Task: estimate the DFT-PBEsol result for SiGe7 (space group P3m1, trigonal) (uniaxial strain ε = -3% along [0001]).
Answer: uniaxial stress, positive in tension -4.324 GPa

Task: estimate the B3LYP result for CrSBr (chromium sulfide bromide) (space group Pmmn, orthorhombic).
Answer: largest spin moment on one atom 2.816 μB
Experimentally, it has an ordered moment of 3.09 μB (for Cr, at 1.8 K, by neutron diffraction, on a powder).

Task: estimate the DFT-PBEsol result for MoRh (space group R-3m) (-1% biaxial strain in the (0001) plane).
Answer: density of states within about 0.2 eV of the Fermi level 0.890 states/eV per atom, mean Fermi velocity 6.097 10⁵ m/s, energy relative to the unstrained cell 5.746 meV/atom and mean in-plane stress, positive in tension -6.334 GPa

Task: estimate the DFT-PBE result for IrCo2Ni (space group R-3m) (remark: not the ground state).
Answer: formation energy 0.08 eV/atom

Q: What does SevenNet-l3i5 (machine-learned potential) give for CuNi (space group Pm-3m, cubic)?
A: The energy relative to the P-6m2 structure is 34.65 meV/atom.

Q: What does rev-vdW-DF2 give for Pb7SiC8 (space group P3m1)?
A: The density of states within about 0.4 eV of the Fermi level is 0.217 states/eV per atom.

Q: What does LDA (VWN) give for Cr3C2N (space group P-62m) (-1.6% biaxial strain in the (0001) plane) (remark: doubtful)?
A: The density of states within about 0.2 eV of the Fermi level is 0.403 states/eV per atom.

Task: estimate the DFT-PBEsol result for W8Ni3Co (space group Pm-3m, cubic).
Answer: density of states within about 0.4 eV of the Fermi level 1.171 states/eV per atom, spin polarisation near the Fermi level -10.16 % and largest spin moment on one atom 0.964 μB

Task: estimate the LAK result for TiZrSrBaO6 (space group Pmm2, orthorhombic) (uniaxial strain ε = -1.6% along [001]).
Answer: calculated smallest direct gap 3.011 eV

Task: estimate the DFT-r2SCAN result for Ta2Ge (space group P-3m1, trigonal).
Answer: calculated band gap 0.00 eV
Measurements on Ta2Ge (phase not stated) find a band gap of 0 eV (a metal, no gap).

Task: estimate the LAK result for 1T-HfSe2 (space group P-3m1).
Answer: calculated band gap 0.73 eV
Experiment gives HfSe2 (P-3m1) a band gap of 1.13 eV (CdI2 type, indirect, optical absorption).

Task: estimate the DFT-PBE result for TaSi (space group Cmmm).
Answer: volume 15.8 Å³/atom

Task: estimate the optB88-vdW result for WZr2SnTe8 (space group P3m1, trigonal).
Answer: volume 31.5 Å³/atom

Task: estimate the DFT-PBEsol result for NbTa3O10 (space group Pm, monoclinic) ((001) biaxial strain, ε = +2%).
Answer: energy relative to the unstrained cell 9.520 meV/atom and mean in-plane stress, positive in tension 5.612 GPa

Q: What does rigid-ion Morse (force field) give for SrBa2O3 (space group P-3m1, trigonal)?
A: The lowest optical phonon at the zone centre (negative if imaginary) is 80.53 cm⁻¹.

Q: What does DFT-r2SCAN give for GeSi9C2 (space group Cm, monoclinic) ((010) biaxial strain, ε = +3%)?
A: The lattice constant a is 19.25 Å, the lattice constant b is 3.536 Å, the lattice constant c is 6.474 Å, the density is 2.791 g/cm³, the mean distance to the nearest neighbour is 2.113 Å and the shortest distance from C to its first shell of neighbours is 1.966 Å.